TlInClBr (P4mm, tetragonal) by HSE06@PBE -> calculated band gap 1.83 eV
WMoN2 (P-3m1, trigonal) by RPBE -> density of states within about 0.2 eV of the Fermi level 0.458 states/eV per atom, mean Fermi velocity 7.137 10⁵ m/s
Ta3Zr2CrN6 (P3m1, trigonal) by DFT-PBE -> density of states within about 0.4 eV of the Fermi level 0.421 states/eV per atom, spin polarisation near the Fermi level 12.82 %, largest spin moment on one atom 2.228 μB
Cs4ZnCl6 (Im-3m, cubic), at 4.5 GPa by PBE0@PBE -> calculated band gap 6.21 eV
MgAlLuO4 (I4mm, tetragonal) by DFT-PBEsol -> formation energy -2.56 eV per atom
LiBi5V4O18 (Cm) by PBE+U -> volume 13.1 Å³ per atom
PtCu3Sn4 (P2/m, monoclinic), +2% biaxial strain in the (010) plane by r2SCAN+SOC -> density of states within about 0.2 eV of the Fermi level 0.353 states/eV per atom
W5Mo2 (C2/m), -0.8% biaxial strain in the (010) plane by DFT-PBE -> density of states within about 0.2 eV of the Fermi level 0.512 states/eV per atom, energy relative to the unstrained cell 3.208 meV/atom, mean in-plane stress, positive in tension -3.868 GPa
BiSbO4 (P-4m2), at 5 GPa by DFT-PBEsol -> volume 12.3 Å³ per atom [expt.: BiSbO4 (C2/c) at ambient pressure: volume 12.86 Å³/atom (293 K, diffraction)]
Y2In3N5 (R-3m, rhombohedral) by DFT-PBEsol -> volume 13.2 Å³ per atom
Nb2CrN3 (P-6m2, hexagonal) by DFT-PBEsol -> density of states within about 0.4 eV of the Fermi level 0.475 states/eV per atom, spin polarisation near the Fermi level 23.25 %, largest spin moment on one atom 1.224 μB
MgCdSnGeO6 (R3, rhombohedral), -3% biaxial strain in the (0001) plane by DFT-PBEsol -> hole mass (harmonic mean over directions) 1.635 m_e, energy relative to the unstrained cell 24.24 meV/atom, mean in-plane stress, positive in tension -11.94 GPa
ZrSSe, 2D sheet by DFT-HSE06 -> calculated smallest direct gap 1.483 eV
MgY2Se4 (P-6m2, hexagonal) by DFT-PBE -> static dielectric constant 13.9
3C-SiC (F-43m), -0.5% biaxial strain in the (001) plane by DFT-PBEsol -> lowest optical phonon at the zone centre (negative if imaginary) 791.6 cm⁻¹, mean electronic relative permittivity 7.053, long-wavelength refractive index (mean over directions) 2.656, birefringence (extraordinary less ordinary index) 0.007 [expt.: unstrained SiC (3C, F-43m): electronic permittivity 6.52 (index squared extrapolated to zero photon energy, refractive index extrapolation), refractive index 2.55; unstrained SiC (moissanite, P63mc): size of the birefringence 0.043 (synthetic)]
InGaSb2 (P3m1, trigonal) by DFT-PBE (remark: doubtful) -> elastic constant C44 18.38 GPa, Poisson's ratio (Hill average) 0.261, Vickers hardness (empirical estimate) 3.399 GPa, longitudinal speed of sound in a polycrystal 3.609 km/s, transverse speed of sound in a polycrystal 2.053 km/s, elastic Debye temperature 211.2 K
Zn4SSe2Te (I-4, tetragonal), +2.25% uniaxial strain along [100] by DFT-PBE -> calculated smallest direct gap 1.093 eV
Ba2BiVO6 (P4/mmm) by DFT-r2SCAN (remark: doubtful) -> spin polarisation near the Fermi level 63.56 %, largest spin moment on one atom 0.851 μB
Ni3Pd3Sn2 (Pmm2) by DFT-PBEsol -> density of states within about 0.2 eV of the Fermi level 0.546 states/eV per atom
ScZrRu3Ni3 (P-4m2, tetragonal) by optB88-vdW -> density of states within about 0.2 eV of the Fermi level 0.995 states/eV per atom
hexagonal BN, +1.2% biaxial strain in the (0001) plane by DFT (LDA) -> calculated band gap 3.35 eV [expt.: unstrained BN (hexagonal, P63/mmc): band gap 5.9 eV]
Fe6PtCo (P4/mmm), +3% biaxial strain in the (110) plane by DFT-PBEsol -> volume 12.1 Å³ per atom
NiAs-type ScTe, +2% biaxial strain in the (0001) plane by AM05 -> density of states within about 0.2 eV of the Fermi level 0.759 states/eV per atom, energy relative to the unstrained cell 3.844 meV/atom, mean in-plane stress, positive in tension 1.134 GPa
In4AlBN6 (P3m1, trigonal), at 8 GPa by DFT-PBEsol -> volume 12.5 Å³ per atom